Simulation summary

cubic MnCo2Sn (space group Fm-3m), (001)-plane biaxial strain: +3%
functional: r2SCAN
V/N: 13.6 Å³/atom
experiment: unstrained MnCo2Sn (Fm-3m): volume = 13.57 Å³/atom (diffraction)

tetragonal MoGa2Al (space group I4/mmm)
functional: PBEsol
lowest zone-centre optic mode frequency (negative when imaginary): 141.9 cm-1

rock-salt SnSe (space group Fm-3m), +1.2% uniaxial strain along [110]
functional: HSE06
V/N: 27.2 Å³/atom
experiment: unstrained SnSe (Fm-3m): volume = 27.27 Å³/atom (diffraction)

rhombohedral LiFeF6 (space group R-3), [0001]–[11-20] shear strain: +3.6%
functional: r2SCAN
maximum spin magnetic moment on a single atom: 2.386 Bohr magnetons
strain energy per atom: 1.117 meV atom⁻¹
shearing stress (τ): 0.882 GPa

TiNbW2N4 (space group Amm2)
functional: HSE06
formation energy from the elements: -0.92 eV atom⁻¹

Ga4PAs3 (space group P-4m2)
functional: PET-OMat-S (machine-learned potential)
formation energy from the elements: -0.35 eV atom⁻¹

orthorhombic KNbO3 (potassium niobium oxide) (space group Amm2), (010)-plane biaxial strain: -0.8%
functional: optB88-vdW
calculated minimum direct energy gap: 2.877 eV

monoclinic B3PAsSb (space group Cm), uniaxial strain ∥ [100]: +0.8%
functional: PBEsol
V/N: 14.2 Å³/atom